{"formula": "AlCrTaC", "sg": "P-3m1", "xc": "PET-OMat-S (machine-learned potential)", "ΔHf [eV atom⁻¹]": -0.34}
{"formula": "B20 NiSi", "sg": "P213", "xc": "GGA-PBE", "ΔHf [eV atom⁻¹]": -0.41, "observed": "NiSi (Pnma): formation enthalpy -86.3 kJ/mol"}
{"formula": "Al2In2SbPAs2", "sg": "Pm", "xc": "GGA-PBE", "ΔHf [eV atom⁻¹]": -0.29}
{"formula": "Td-tungsten diselenide", "case": "2D sheet, 1L nanosheet", "xc": "PBE+D3(BJ)", "ΔHf [eV atom⁻¹]": -0.35}
{"formula": "Hf3Zr2C5", "sg": "R-3m", "xc": "GGA-PBE", "ΔHf [eV atom⁻¹]": -0.98}
{"formula": "RbK2CsN2O16Br2", "sg": "C222", "xc": "MACE-MPA-0 (machine-learned potential)", "ΔHf [eV atom⁻¹]": -0.52}
{"formula": "WMo2S3Se3", "sg": "Cm", "case": "sheet, 1 layer", "xc": "PET-OMAD-S+D3(BJ) (machine-learned potential)", "ΔHf [eV atom⁻¹]": -0.70}
{"formula": "RhLiRb2Cl6", "sg": "P-3m1", "xc": "r²SCAN", "remark": "doubtful: it includes the strain energy of another functional's geometry", "ΔHf [eV atom⁻¹]": -1.70}
{"formula": "Ge4SnSiN8", "sg": "Pm", "xc": "PET-MAD-S 1.6+D3(BJ) (machine-learned potential)", "ΔHf [eV atom⁻¹]": -0.29}
{"formula": "ZrTaTeS3", "sg": "Pm", "xc": "PET-OMat-S (machine-learned potential)", "remark": "doubtful: it includes the strain energy of another functional's geometry", "ΔHf [eV atom⁻¹]": -1.09}
{"formula": "Ru2N", "sg": "R-3m", "xc": "PET-OMat-S (machine-learned potential)", "ΔHf [eV atom⁻¹]": 0.49}
{"formula": "AgCuO", "sg": "Cmme", "xc": "GGA-PBEsol", "remark": "doubtful: it relaxed to a cell whose proportions differ from the given one's by over 8%", "ΔHf [eV atom⁻¹]": -0.27}